Simulation summary

CaCo2Ni2 (space group I4/mmm, no. 139) by DFT-r2SCAN => magnetization M 0.97 Bohr magnetons per atom
Rb3Cu2ZnF9 (space group Cmcm) by DFT-r2SCAN => magnetization M 0.00 Bohr magnetons per atom
Al2AuCuTe4 (space group I-42m, no. 121) by DFT-r2SCAN => formation energy from the elements -0.37 eV/atom
B2Co5Ga (space group I4/mcm, no. 140) by DFT-r2SCAN => average volume per atom 9.6 Å³ per atom
orthorhombic perovskite O3SrZr (space group Pnma, no. 62), (001) facet by DFT-r2SCAN => surface energy γ 1.31 J m⁻²
Cd2CsMgRbTe4 (space group P2_12_12_1, no. 19) by r²SCAN+rVV10 with the gap of HSE06, with independent particles => imaginary part of the film's refractive index at 248 nm 1.49, n_film(248 nm) 2.63
Cs2Au3Br (space group P-3m1), (11-21) surface by r²SCAN+rVV10 => surface energy γ 0.50 J m⁻²
cubic perovskite BaFeO3 by DFT-r2SCAN => bulk modulus K 162 GPa [measured: bulk modulus = 120 GPa (powder X-ray diffraction in a diamond-anvil cell to 50 GPa)]